BaGa4O7 in No. 31 was studied in hybrid DFT (HSE06), where its atomic volume equals 14.8 A^3/atom.
W2AuSe4 in No. 227 was studied in hybrid DFT (HSE06) (remark: doubtful: the cells may be in different spin or electronic states, so their differences needn't come from the stated change), where its atomic volume equals 21.5 A^3/atom.
Ni2GeO4 in Fd-3m was studied in rigid-ion Morse (force field), where its atomic volume equals 10.1 A^3/atom.
FeMn in No. 51 was studied in MACE-MPA-0 (machine-learned potential), where its atomic volume equals 10.4 A^3/atom.
Within DFT-PBEsol, AgCo4 in No. 87 is found to have an atomic volume of 11.6 A^3/atom.
Ta2Nb7 in No. 12 was studied in DFT-PBEsol, where its atomic volume equals 17.5 A^3/atom.
When C12H4Cl4S4 (P21/c) at ambient pressure is measured, the volume is 14.94 Å³/atom (123 K, diffraction). C12H4Cl4S4 in No. 14 (at 3 GPa) was studied in r2SCAN+D3(BJ), where its atomic volume equals 12.7 A^3/atom.
La2Pd4Si4ON in No. 123 was studied in DFT-PBEsol, where its atomic volume equals 16.2 A^3/atom.
Within BEEF-vdW, Ni2RuAl4 in No. 160 is found to have an atomic volume of 13.9 A^3/atom.
Ir3NiSi2 in Ibam was studied in MACE-MPA-0 (machine-learned potential), where its atomic volume equals 14.5 A^3/atom.
Within DFT-PBEsol, Au8Zn3 in C2/m is found to have an atomic volume of 16.2 A^3/atom.
Measurements on C12H12N2Te2 (P-1) at ambient pressure find a volume of 11.63 Å³/atom (93 K, diffraction). Within r2SCAN+D3(BJ)-ATM, C12H12N2Te2 in No. 2 (at 1.5 GPa) is found to have an atomic volume of 10.3 A^3/atom.